Simulation summary

At the r2SCAN level, AuNb3N in Cmcm shows a field gradient Vzz (Au) of 30.6 ×10²¹ V/m², a field gradient's asymmetry (Au) of 0.45, a quadrupole coupling size (Au) of 404 MHz and a highest NQR line (Au) of 209 MHz.
At the r²SCAN with spin–orbit coupling level, Gd4CaON4 in I4/m shows an orbital moments (spins along c, Gd) of 0.012 μB and an orbital moments (spins along a, Gd) of 0.011 μB.
According to r2SCAN, Ga2Pt3Yb in P6/mmm has a field gradient Vzz (Pt) of -10.1 ×10²¹ V/m² and a field gradient's asymmetry (Pt) of 0.71.
At the r²SCAN with spin–orbit coupling level, Co9MnWV in R3m shows a magnetic anisotropy constant of -2.06 MJ/m³ and a magnetic anisotropy energy of -0.16 meV per magnetic atom.
According to r²SCAN with spin–orbit coupling, GaCo2Nb2 in P4/mbm has a magnetic anisotropy constant of 0.52 MJ/m³ and a magnetic anisotropy energy of 0.12 meV per magnetic atom.
According to DD-RSH-CAM, W at an interstitial site (W_{i}) in Ge (germanium) has a zero phonon line (hole capture at charge 0) of 0.46 eV and a relaxation energy (hole capture at charge 0) of 0.51 eV.
According to r2SCAN, IrIn2O6 in P42/mnm has a widest phonon gap of 15 cm-1.
According to r2SCAN, Al4AuNi2Co in R-3m has a field gradient Vzz (Co) of -0.12 ×10²¹ V/m², a quadrupole coupling size (Co) of 1.25 MHz and a highest NQR line (Co) of 0.268 MHz.
According to r2SCAN, Y4C2O in Imma has a states at Fermi level of 0.24 per eV per atom and an unenhanced Sommerfeld coefficient of 3.99 mJ/(mol K²).
According to HSE06, a missing Sn atom (VSn) in SnBeAg2Se4 in I-4 has a transition level above valence band (+2/+1) of 0.40 eV, a transition level below conduction band (+2/+1) of 1.04 eV, a transition level above valence band (+1/0) of 0.44 eV and a transition level below conduction band (+1/0) of 1.00 eV.
At the GW (G₀W₀@r²SCAN) level, W2CuBiO8 in P-1 shows a calculated least direct gap of 2.45 eV, a quasiparticle weight at valence top of 0.64, a quasiparticle weight at conduction bottom of 0.76, a calculated band gap with spin-orbit coupling of 1.94 eV and a calculated least direct gap with spin-orbit coupling of 1.94 eV. When it is measured, the smallest direct gap is 1.95 eV (triclinic, powder, UV-vis absorption) and the smallest direct gap is 1.97 eV (triclinic, powder, steady-state photoluminescence).
According to r2SCAN, SnCoSc4 in C2/c has a mean Bader basin volume (Sc) of 15.0 Å³, a mean Bader basin volume (Co) of 27.3 Å³ and a mean Bader basin volume (Sn) of 44.1 Å³.
At the r²SCAN with HSE06 band edges level, H at an interstitial site (H_{i}) in ZnMg3O4 in Cmmm (at the allowed chemical potentials that minimize its formation energy) shows a formation energy with Fermi level at valence band top (charge +1) of -0.91 eV.
According to r²SCAN+rVV10 with HSE06 band edges, the Cr(110)/ML Bi2Te3 contact (remark: the sheet didn't stay whole; this method failed a lab check: a barrier's change between two contacts, against spectra) has an electron barrier of -0.838 eV and a hole barrier of 1.275 eV.
At the r2SCAN level, Bi4Au2Pd9 in P-3m1 shows a field gradient Vzz (Au) of -7.81 ×10²¹ V/m², a field gradient's asymmetry (Au) of 0.00, a quadrupole coupling size (Au) of 103 MHz and a highest NQR line (Au) of 51.6 MHz.
According to r²SCAN+rVV10, the tetragonal AgAlSe2(101)/tetragonal MgGeAs2(101) interface, fit 2 has a work of separation of 0.77 J/m² and an interface dipole of 0.59 eV.